| Formula | Space group | Method | Volume scaling exponent of the magnetic moment | Bulk modulus B [GPa] | measured |
|---|---|---|---|---|---|
| TlIrO3 | R-3 | r2SCAN+rVV10 | 5.08 | 38.1 | - |
| CeRh2Si2 | I4/mmm | DFT-r2SCAN | 2.28 | 138 | bulk modulus 139 GPa (295 K, X-ray powder diffraction to 13 GPa) |